First-principles data

Crystal & Space group & Case & Theory & Calculated VBM–CBM gap [eV] & experimental value \\
\hline
InGa5As2Sb4 & P3m1 & - & r2SCAN & 0.00 & - \\
tetragonal LaNbO4 & P-4m2, tetragonal & - & HSEsol & 2.74 & LaNbO4 (monoclinic fergusonite, C2/c): band gap = 4.35 eV (powder, UV-vis diffuse reflectance) \\
LaFe4P12 & Im-3 & - & vdW-DF2 & 0.00 & band gap = 0 eV (LaFe4P12 type, a metal, no gap) \\
tetragonal CuAuRe2O8 & I-4, tetragonal & - & r2SCAN & 0.80 & - \\
trigonal ordered Mg0.5Zn0.5O & P3m1, trigonal & [11-20] axis strained uniaxially by -0.8% & GLLB-SC & 3.85 & Mg0.5Zn0.5O (alloy, P63mc): band gap = 4.5 eV (film) \\
rhombohedral YAlO3 & R32, rhombohedral & at a pressure of 2 GPa & HSE06 & 5.97 & - \\
monoclinic NiPtCd2Al8 & P2/m, monoclinic & (001) plane strained biaxially by +1.5% & PBE & 0.00 & - \\
SrBiFeMnO6 & R3 & -4.5% uniaxial strain along [0001] & PBE+U & 1.09 & - \\
wurtzite AlP & P63mc & +2% uniaxial strain along [1-100] & r2SCAN & 2.10 & unstrained AlP (cubic, F-43m): band gap = 2.42 eV \\
monoclinic ordered Ge0.75Si0.25O2 & C2/m, monoclinic & - & r2SCAN & 2.99 & - \\
trigonal ordered W0.5Mo0.5Se1.75Te0.25 & P3m1, trigonal & biaxially strained by +3% in the (0001) plane, cell otherwise fixed & GFN1-xTB (tight binding) & 0.82 & - \\
tetragonal ordered Sn0.75Ge0.25 & P-4m2, tetragonal & (001) plane strained biaxially by -0.8% & PW91 & 0.00 & - \\
β-GaS & P6_3/mmc, hexagonal & - & HSE06@PBE & 2.27 & band gap = 2.5 eV \\
WMo3S8 & P-6m2 & - & PW91 & 0.75 & - \\
orthorhombic perovskite BaTiO3 & - & (100) plane strained biaxially by +2.4% & GW (G0W0 from PBEsol) & 4.44 & unstrained BaTiO3 (perovskite, P4mm): band gap = 3.3 eV (approximate) \\
beta-GaAlO3 & - & biaxially strained by -3% in the (001) plane, cell otherwise fixed & PBE0@PBE & 6.43 & GaAlO3 (alloy, R-3c): band gap = 6.45 eV (film, XPS energy-loss onset) \\
TaAsF & P3m1 & - & rev-vdW-DF2 & 0.00 & - \\
Pb2CdSn3Te6 & P4/mmm & +1% uniaxial strain along [110] & HSE06 & 0.00 & - \\
SnSSe & C2/m & - & LDA & 0.56 & SnSSe (alloy, P-3m1): band gap = 1.59 eV (nanostructure, diffuse reflectance) \\
trigonal ordered Na0.5Li0.5S & P3m1, trigonal & (0001) plane strained biaxially by +1% & HSE06@PBE & 2.31 & - \\
zinc-blende CdTe & F-43m & -1.2% uniaxial strain along [111] & HSE06 & 1.26 & unstrained CdTe (F-43m): band gap = 1.56 eV (0 K) \\
tetragonal GeSi2 & I-4m2, tetragonal & (001) plane strained biaxially by +0.5% & PBEsol & 0.38 & - \\
ordered SnS0.5Se0.25Te0.25 & - & free-standing 2D crystal, in the Ge4S2SeTe lattice & HSE06 & 1.41 & - \\
tetragonal ordered Sr0.5Ca0.5ZrO3 & I-42m, tetragonal & - & HSE06@PBE & 5.69 & - \\